When trigonal SbGa₅As₆ [P31m, trigonal] is calculated with RPBE (remark: doubtful: it includes the strain energy of another functional's geometry), the ΔHf is -0.15 eV atom⁻¹. When monoclinic In₂GaAlO₆ [Cm, monoclinic] (biaxial ε∥ = +1%, (001) plane) is calculated with mBJ, the computed minimum direct band gap is 3.539 eV. When rhombohedral NbSi₆C₇ [R3m, rhombohedral] (biaxial ε∥ = +1%, (0001) plane) is calculated with CHGNet 0.3.0 (machine-learned potential), the cell volume per atom is 11.1 Å^3/atom. We ran PBE on Nb3NiZn [I4mm] and found that its cell volume per atom is 16.0 Å^3/atom. When trigonal ordered Hg₀.₅Cd₀.₅Se [P3m1, trigonal] is calculated with rev-vdW-DF2 (remark: without LO-TO splitting), the highest-frequency Γ mode without LO–TO splitting is 174 1/cm. When rock-salt LiCl [Fm-3m] is calculated with PBE+D3, the Poisson's ratio (Voigt–Reuss–Hill average) is 0.209, the polycrystalline P-wave velocity is 5.621 km s⁻¹, the polycrystalline transverse sound velocity is 3.410 km s⁻¹ and the Debye characteristic temperature from elastic data is 440.5 K. Experimentally, it has a Poisson's ratio of 0.245 (298 K), a longitudinal speed of sound of 5.256 km/s (rock salt, 295 K, Hill average of measured single-crystal constants, ultrasonic pulse), a transverse speed of sound of 3.052 km/s (rock salt, 295 K, Hill average of measured single-crystal constants, ultrasonic pulse) and a Debye temperature of 422 K. We ran PET-OMat-S (machine-learned potential) on monoclinic AlB₃N₄ [C2/m, monoclinic] (remark: doubtful: it includes the strain energy of another functional's geometry) and found that its ΔHf is -0.99 eV atom⁻¹. When rhombohedral ordered Sc₀.₅In₀.₅N [R3̄m, rhombohedral] is calculated with LDA, the B0 is 210 GPa. When rhombohedral YBiCr₂O₆ [R3, rhombohedral] (at the lattice parameters of BiSbCr₂O₆) is calculated with r2SCAN, the magnetic moment is 0.60 μB per atom. We ran HSE06@PBE on rutile SnO₂ [P4₂/mnm, tetragonal] (biaxial ε∥ = -1%, (001) plane) and found that its computed minimum direct band gap is 2.446 eV. In experiments on unstrained SnO2 (rutile, P42/mnm), the band gap is 3.6 eV (single crystal). We ran PBE on tetragonal K₅NBr₂ [P4/mmm, tetragonal] (external pressure of 0.5 GPa) (remark: doubtful) and found that its near-Fermi-level density of states (DOS, window half-width ≈ 0.2 eV) is 0.174 states/eV per atom. We ran LDA on heazlewoodite-type Ni₃Se₂ (biaxial ε∥ = -1.5%, (0001) plane) and found that its lowest zone-center optical phonon frequency (negative if imaginary) is 159.8 1/cm. When TiO2 [P3221] (+0.8% biaxial strain in the (0001) plane) is calculated with Buckingham (force field), the lowest zone-center optical phonon frequency (negative if imaginary) is 58.32 1/cm. When CoCu [P-6m2] is calculated with PET-OMat-S (machine-learned potential), the B0 is 171 GPa. When hexagonal CsMgCl₃ ([0001] axis strained uniaxially by +1.5%) is calculated with LDA, the conduction-band effective mass is 0.34 m0. We ran PBE+U on tetragonal Sr₂FeTl₂O₆ [I4/mmm, tetragonal] and found that its cell volume per atom is 15.1 Å^3/atom. When trigonal ordered Hf₀.₅Ti₀.₅Te₂ [P3̄m1, trigonal] is calculated with LDA (VWN), the near-Fermi-level density of states (DOS, window half-width ≈ 0.2 eV) is 0.408 states/eV per atom. We ran PET-OMat-S (machine-learned potential) on Co4HfZrSi4 [C2/m] (+0.75% uniaxial strain along [001]) and found that its strain energy Es is 0.471 meV atom⁻¹ and its longitudinal stress in uniaxial tension (+) or compression (−) is 1.546 GPa. When GeSc2Se2Te2 [I-4m2] is calculated with r2SCAN, the a is 5.672 Å, the c lattice constant is 11.58 Å, the density is 5.133 g/cm³, the mean nearest-neighbor separation is 2.797 Å, the d_min(Te–first shell) is 2.836 Å and the first-shell Te bond distance (max.) is 2.941 Å. When cubic Ge₃N₄ [I4̄3d, cubic] is calculated with PET-OMat-S (machine-learned potential), the total-energy difference E − E_P31c is 63.48 meV atom⁻¹. When rhombohedral Zr₃Ge₃N₈ [R3, rhombohedral] is calculated with PBE, the density is 5.199 g/cm³, the mean nearest-neighbor separation is 1.913 Å, the a is 10.07 Å, the c lattice constant is 6.583 Å and the average distance from the Zr site to its 4 nearest neighbors is 2.060 Å. When trigonal Mo₂SSe₂Te [P3m1, trigonal] (+1.5% (0001) biaxial strain, out-of-plane dimension fixed) is calculated with PBEsol, the conduction-band effective mass is 0.63 m0. When orthorhombic Gd₂PtB₁₀ [Pbam, orthorhombic] is calculated with PBE+U, the ΔHf is -0.51 eV atom⁻¹. We ran PBEsol on tetragonal HfZr₂NbO₈ [P4̄m2, tetragonal] and found that its a is 3.562 Å, its c lattice constant is 10.20 Å, its density is 7.463 g/cm³, its mean nearest-neighbor separation is 2.061 Å, its d_min(Zr–first shell) is 2.069 Å and its first-shell Zr bond distance (max.) is 2.070 Å.